Simulation summary

TlAt (Fm-3m) by SOGGA (remark: without LO-TO splitting) → top zone-centre optical mode 50 cm^-1
B2 caesium iodide, at 2 gigapascals by PET-OMAD-S (machine-learned potential) (remark: without LO-TO splitting) → top zone-centre optical mode 77 cm^-1; vs expt.: CsI (Pm-3m) at ambient pressure: highest zone-centre phonon = 63.71 cm⁻¹ (measured phonon dispersion)